crystal; space group; system; functional; theoretical bandgap [eV]; measured
CuPt-ordered Ga2PAs; R3m; -; GW (G₀W₀@PBE); 1.53; Ga2PAs (alloy, F-43m): band gap 2.0 eV (300 K)
Ir2Si; P63/mmc; at 5 GPa; LDA; 0.00; -
ordered Ge0.7Si0.3; R3m, rhombohedral; -1.5% biaxial strain in the (0001) plane; HSE06; 0.90; -
PdAu6BiIn2; P3m1, trigonal; -; PBE; 0.00; -
TiN; -; +0.75% biaxial strain in the (110) plane; RPBE; 0.00; unstrained TiN (rock-salt (B1), Fm-3m): band gap 0 eV (a metal, no gap)
GaAgTe2; P-421m, tetragonal; -; LDA; 0.00; GaAgTe2 (chalcopyrite, I-42d): band gap 1.32 eV (300 K)
ZrSnTe4; -; 2D form, +1% biaxial strain in its plane; PBEsol; 0.00; -
CuAl2-type Ta2Ni; -; -; revPBE; 0.00; band gap 0 eV (C16, a metal, no gap)